Simulation summary

compound	space group	case	method	remark	result	experimental value
Al$_{6}$AsP$_{2}$Sb$_{3}$	P31m	-	PBEsol	-	bulk modulus K 64 GPa	-
Ta$_{2}$NbC$_{3}$	P$\bar{3}$m1	neutral antisite tantalum on the niobium sublattice (TaNb), 24-atom supercell, referenced to the pure elements	PBE	doubtful: it includes the strain energy of another functional's geometry	ΔE$_{f}$ -0.25 eV	-
Sn2Si9Ge	Fmm2	-	PET-MAD-S 1.6 (machine-learned potential)	-	mean atomic volume 23.8 Å^3/atom	-
Ga$_{2}$TeSe	P3m1	-	HSE06@PBE	-	calculated direct band gap 0.774 eV	GaTe0.5Se0.5 (alloy, monoclinic, C2/m): band gap 1.8 eV (nanostructure, photoluminescence)